Calculated properties

At the r2SCAN level, Ta₂SrO₆ (C2/m, monoclinic) shows a cell length a of 9.983 angstrom, a cell parameter along the b axis of 3.864 angstrom, a unit-cell parameter c of 7.559 angstrom, a crystal density of 6.848 g/cc, an average nearest-neighbor distance ⟨d_NN⟩ of 1.946 angstrom and an angle β between the conventional lattice vectors a and c of 114.9 °. At the rVV10 level, C₂N₂ (Pbca, orthorhombic) (at 3 GPa) (remark: without LO-TO splitting) shows a highest-frequency Γ mode without LO–TO splitting of 2328 1/cm. In the lab, C2N2 (Pbca) at ambient pressure shows a highest zone-centre phonon of 2340 cm⁻¹ (20 K, Raman spectroscopy). According to SevenNet-l3i5 (machine-learned potential), InBiO₃ (Pna2₁, orthorhombic) (+1.2% biaxial strain in the (001) plane) has a cell volume per atom of 14.7 Å^3/atom. When unstrained InBiO3 (Pna21) is measured, the volume is 13.99 Å³/atom (diffraction). According to PBEsol, Rb2InScS4 (P2/m) has an E_form of -1.34 eV atom⁻¹. At the PBEsol level, rutile VO₂ (P4₂/mnm, tetragonal) (+1.5% biaxial strain in the (110) plane) shows a frequency of the lowest Γ-point optical mode (negative values denote imaginary frequencies) of -279.9 1/cm. According to PBEsol, AgPdLaCa (Amm2, orthorhombic) has a cell volume per atom of 25.0 Å^3/atom. According to HLE17, Pb2MnI6 (P-31m) has a net magnetic moment μ of 0.56 μB per atom. At the PBEsol level, SnPtBaGe₂ (I4mm, tetragonal) shows a cell volume per atom of 22.9 Å^3/atom. According to r2SCAN, SrP₃ (C2/m, monoclinic) has a frequency of the lowest Γ-point optical mode (negative values denote imaginary frequencies) of 78.05 1/cm. According to LAK, Cu₂NiCa (R3m, rhombohedral) (remark: doubtful: it includes the strain energy of another functional's geometry) has an E_form of 0.00 eV atom⁻¹. According to r2SCAN, AuSr₂As (R3̄m, rhombohedral) has a crystal density of 5.706 g/cc, an average nearest-neighbor distance ⟨d_NN⟩ of 3.147 angstrom, a cell length a of 4.631 angstrom, a unit-cell parameter c of 21.02 angstrom and a shortest distance between gold and a neighbouring atom of 3.308 angstrom. At the SevenNet-0 (machine-learned potential) level, AlNbZrC (P6₃mc, hexagonal) shows an E_form of -0.60 eV atom⁻¹. At the SevenNet-l3i5 (machine-learned potential) level, Nb₅TiN₆ (R32, rhombohedral) shows an E_form of -1.17 eV atom⁻¹. According to r²SCAN+rVV10, NaLaTe2 (R-3m) (remark: doubtful: it includes the strain energy of another functional's geometry) has an E_form of -1.65 eV atom⁻¹. According to r2SCAN, CdZn5O6 (C222) has a cell volume per atom of 12.4 Å^3/atom. According to r²SCAN+D3(BJ), TiAg₂Li₂S₄ (I4̄2m, tetragonal) has a ⟨ε_∞⟩ of 5.383 and a directionally averaged long-wavelength refractive index of 2.320.